Simulation summary

LAK predicts that Mg2LaPt9 (R-3m) has an average DOS within approximately ±0.4 eV of the Fermi level of 0.580 states/eV per atom.
DFT-PBEsol gives Ba2TiSnO6 (P4/mmm) a theoretical VBM–CBM gap of 1.79 eV.
DFT-PBE predicts that wurtzite SiGe (P63mc) (remark: doubtful: it includes the strain energy of another functional's geometry) has an energy relative to the Cm phase of 18.97 meV/atom.
DFT-PBE predicts that ZnAl6SnN8 (Pm) (-3% [010] uniaxial strain) has a cell length a of 5.193 angstrom, a lattice parameter b of 6.182 angstrom, a cell length c of 5.590 angstrom, a mass density of 4.239 g/cc, a mean nearest-neighbour (NN) spacing of 1.902 angstrom and a smallest first-neighbour distance of aluminum of 1.857 angstrom.
vdW-DF-C09 predicts that TiS2 (P-3m1) has a cell volume per atom of 18.2 A^3/atom. Measurements on it find a volume of 19.14 Å³/atom (diffraction).
DFT-PBE gives a freestanding sheet of Ge3S5Te (at the lattice parameters of Hf3S5Te) a mean nearest-neighbour (NN) spacing of 2.498 angstrom, a thickness between the outermost atoms of 3.168 angstrom and a mean first-shell distance at the Ge site of 2.507 angstrom.
DFT-PBE gives PbLa2TiO6 (R32) (at 6 GPa) a directionally averaged hole effective mass (harmonic mean) of 2.148 m0.
DFT-PBEsol predicts that Cd6ZnSeTe6 (Cm) has a directionally averaged hole effective mass (harmonic mean) of 0.117 m0.
r²SCAN+D3(BJ)-ATM gives beta-Nb2N (P-31m) (+2.4% biaxial strain in the (0001) plane) an average DOS within approximately ±0.2 eV of the Fermi level of 0.381 states/eV per atom.
SevenNet-0 (machine-learned potential) gives CuAlO2 (P3m1) a bulk modulus K of 117 GPa. Experimentally, CuAlO2 (R-3m) has a bulk modulus of 200 GPa (high-pressure X-ray diffraction).
DFT-PBEsol predicts that MgZnSi2O6 (R3) (+1.5% biaxial strain in the (10-10) plane, other dimensions held) has an energy relative to the unstrained structure of 5.127 meV/atom and a mean in-plane stress σ_∥ (positive = tensile) of 6.387 GPa.
SevenNet-0 (machine-learned potential) gives Cd2HfZrO6 (P4/mmm) a single-crystal elastic constant C44 of 28.80 GPa.
DFT-PBE predicts that In2AlSb3 (P3m1) (-2% uniaxial strain along [11-20]) has an energy relative to the unstrained structure of 2.248 meV/atom and an axial stress under uniaxial loading (tensile positive) of -1.130 GPa.
DFT-r2SCAN predicts that Ti4AlC2Sb (P-6m2) (remark: doubtful: it includes the strain energy of another functional's geometry) has a formation energy from the elements of -0.78 eV/atom.
DFT-PBEsol predicts that Cu2ZnSnS4 (I-42m) (-0.8% [001] uniaxial strain) has an energy relative to the unstrained structure of 0.224 meV/atom and an axial stress under uniaxial loading (tensile positive) of -0.420 GPa.
PET-OMat-S (machine-learned potential) gives Th2Ag (I4/mcm) a single-crystal elastic constant C44 of 23.69 GPa, a Poisson's ratio (Voigt–Reuss–Hill average) of 0.384, a longitudinal wave velocity of the polycrystalline aggregate of 2.907 km/s, a polycrystalline shear wave velocity of 1.262 km/s and a θ_D from the mean sound velocity of 139.3 K.
AM05 gives MnBi (P63/mmc) (under biaxial strain of -2.25% in the (11-20) plane) a net magnetic moment μ of 1.67 Bohr magnetons per atom. Experimentally, MnBi (P63/mmc) has a net moment of 2.05 μB/atom (at 5 K, by magnetometry, on a single crystal).
DFT-PBE predicts that Sr2HfNbO6 (P4/mmm) (+0.75% [001] uniaxial strain) has a theoretical VBM–CBM gap of 0.00 eV.
DFT-PBEsol predicts that alpha-B (R-3m) has a cell length a of 4.878 angstrom, a cell length c of 12.51 angstrom, a mass density of 2.507 g/cc, a mean nearest-neighbour (NN) spacing of 1.721 angstrom, a smallest first-neighbour distance of boron of 1.667 angstrom and a longest B bond length in the first coordination shell of 1.990 angstrom. Experimentally, B (R-3m) has a = 4.909, c = 12.57 Å (alpha-rhombohedral, single crystal, 90 K, hexagonal setting, single-crystal X-ray diffraction). Experimentally, B (rhombohedral, R-3m) has a density of 2.4 g/cm³.
vdW-DF-cx predicts that PbRuO4 (Cmmm) has a cell volume per atom of 12.9 A^3/atom.
DFT-PBE gives YAl3B2N6 (P3m1) (remark: doubtful: it relaxed to a cell whose proportions differ from the given one's by over 8%) an average DOS within approximately ±0.4 eV of the Fermi level of 0.402 states/eV per atom.
DFT-PBE gives SrAgOF (P4/nmm) (at 2 GPa) a cell length a of 3.801 angstrom, a cell length c of 8.641 angstrom, a mass density of 6.131 g/cc, a mean nearest-neighbour (NN) spacing of 2.481 angstrom, a smallest first-neighbour distance of fluorine of 2.435 angstrom and a longest F bond length in the first coordination shell of 2.688 angstrom.
DFT-PBE predicts that AlTaO4 (Cmc21) (on the lattice of ScTaO4) has a theoretical smallest direct gap of 3.609 eV.
DFT (LDA) predicts that wurtzite CdTe has a directionally averaged hole effective mass (harmonic mean) of 0.157 m0, a G_H of 15.37 GPa, a Young's modulus (Voigt–Reuss–Hill average) of 41.55 GPa, a single-crystal elastic constant C11 of 68.24 GPa and a single-crystal elastic constant C12 of 38.62 GPa. When CdTe (F-43m) is measured, the shear modulus is 14.2 GPa. When CdTe (zincblende, F-43m) is measured, the hole mass is 0.63 m_e (300 K) and the Young's modulus is 37 GPa.